DFT results

Ba2Ag2NpS5 (C2/m, no. 12), Np-237 Mossbauer data by r²SCAN+rVV10 => δ(Np) relative to NpAl2 1 mm/s
NaAg4F7 (P1, no. 1) by DFT (r2SCAN) => average Bader volume of Na 7.9 Å³, average Bader volume of Ag 16.6 Å³, average Bader volume of F 13.3 Å³
NaAg(BF4)2 (R-3, no. 148) by DFT (r2SCAN) => energy above hull (E_hull) 22 meV atom⁻¹, cohesive energy 4.77 eV atom⁻¹, mass density 3.69 g/cm³
ScHf2Ru4Al (R-3m) by DFT (r2SCAN) => volume 15.8 Å³/atom
YHf2P3 (P-3m1, no. 164) by DFT (r2SCAN) => enthalpy of formation -1.55 eV atom⁻¹
CaLa2NiPt8 (R-3m, no. 166) by DFT (r2SCAN) => ρλ along the worst axis 44.2 ×10⁻¹⁶ Ω m², current spin polarisation P -12 %
Cr4SnTe8 (R-3m) by r²SCAN+rVV10 => K0 33 GPa
Ta2V3Ge (P6_3/mmc, no. 194) by DFT (r2SCAN) (remark: metallic, and in good metals electrons carry most of the heat) => electronic thermal conductivity from the Wiedemann–Franz law at 300 K 6.7 W/mK, Pugh's ratio B/G 2.83, longitudinal sound velocity 5.18 km s⁻¹, speed of sound (transverse waves) 2.54 km s⁻¹, average acoustic velocity 2.85 km s⁻¹, Debye temperature 345 K, minimum lattice contribution to the thermal conductivity 0.94 W/mK
U2PtAl3 (P6_3/mmc, no. 194) by DFT (r2SCAN) => 450 nm reflectance 53 %, 550 nm reflectance 55 %, 633 nm reflectance 59 %, 650 nm reflectance 59 %
arsenic trisulfide (Pnma, no. 62) by r²SCAN+rVV10 => electron effective mass along the b axis 0.14 m₀, electron effective mass along [001] 0.89 m₀, electron effective mass me* along the a direction 7.9 m₀
TaAu3 (P-6m2, no. 187) by DFT (r2SCAN) => Ta 5d orbital occupancy per atom 4.0, band center ε_5d − EF of occupied Ta states -2.59 eV, Au 5d orbital occupancy per atom 9.7, band center ε_5d − EF of occupied Au states -4.72 eV
BaLa4Cr4TiO15 (Cmmm, no. 65) by r²SCAN+U => ΔE to next VB (same spin) 0.00 eV
BaZnTeO5 (C2/c, no. 15) by r²SCAN shifted to the HSE06 gap => static index of refraction (electronic only) 1.88, ε_inf 3.55, refractive index at 589 nm 1.93, long-wavelength Δn 0.056, Δn at 589 nm 0.060, Abbe no. 29
(H3O)2SiF6·2H2O (P2_1/c, no. 14) by r²SCAN + SOC => valence-band spin splitting Δv 0.00 meV, valence-band spin-splitting coefficient α 0.00 eV Å, SOC-induced conduction-band spin splitting 0.00 meV, k-linear conduction-band spin-splitting coefficient 0.00 eV Å
Fe3Co3Si2 (R3m, no. 160) by DFT (r2SCAN) => Fe 3d partial density of states at the Fermi level per eV per Fe atom 0.14, Co 3d partial density of states at the Fermi level per eV per Co atom 0.13, Si 3p partial density of states at the Fermi level per eV per Si atom 0.17
CuSe2O5 (P21/c) by r²SCAN+U => largest on-site spin moment (sphere-integrated) 0.73 μ_B, relative energy of the lowest-lying non-altermagnetic spin structure (lowest altermagnet taken as zero) -1.0 meV per magnetic atom [experiment: CuSe2O5 (monoclinic, C2/c): ordered moment 0.52 μB (single crystal, for Cu, 6 K, single-crystal neutron diffraction)]